Crystal, Symmetry, Case, Theory, Remark, Result, experimental value
rutile SnO2, P42/mnm, -1% uniaxial strain along [001], PET-OMat-S (machine-learned potential), -, volume 12.6 Å³ per atom, unstrained SnO2 (P42/mnm): volume = 11.92 Å³/atom (diffraction)
SbB₂N₃, Cmcm, P = 4 GPa, rev-vdW-DF2, -, volume 10.8 Å³ per atom, -
BiSbSTe₂, R3m, -2% equibiaxial strain in (0001), PBE+D3(BJ), doubtful, static dielectric constant 107.7, -
mitrofanovite Pt3Te4, R-3m, +1.6% biaxial strain in the (0001) plane, DFT (LDA), -, volume 23.2 Å³ per atom, unstrained Pt3Te4 (R-3m): volume = 23.21 Å³/atom (diffraction)